According to LDA, a (010) surface slab of Sc₂In₃AlN₆ (about 10 Å thick (on the ordered crystal's own axes)) has a theoretical direct gap Eg,dir of 0.415 eV.
According to HSE06@PBE, the (110) surface of thortveitite-type In2Ge2O7 (C2/m) (5.2 Å film) has a theoretical direct gap Eg,dir of 3.540 eV. Experimentally, bulk In2Ge2O7 (C2/m) has a band gap of 4.43 eV.
At the HSE level, Te (P3121) shows a theoretical direct gap Eg,dir of 0.793 eV. Measurements on it find a band gap of 0.33 eV (hexagonal).
At the PW91 level, a tetragonal zircon BiVO₄(110) slab (#141) (10.3 Å film) shows a theoretical direct gap Eg,dir of 2.421 eV.
At the HSE06@PBE level, a rhombohedral Y₂O₃(0001) slab (#167) (7.6 Å film) shows a theoretical direct gap Eg,dir of 4.346 eV. Experimentally, bulk Y2O3 (Ia-3) has a band gap of 5.5 eV.
At the HSE06@PBE level, an orthorhombic MgZn₂O₃(010) slab (#44) (19.6 Å film) shows a theoretical direct gap Eg,dir of 3.190 eV. In experiments on MgZn2O3 (alloy, P63mc), the band gap is 3.99 eV (film, optical transmission).
According to r²SCAN, the (010) surface of Cd5HgS6 (Cm) (12.6 Å film) has a theoretical direct gap Eg,dir of 1.632 eV.
According to LAK, orthorhombic ordered GaSe₀.₅S₀.₅ (#31) has a theoretical direct gap Eg,dir of 2.426 eV.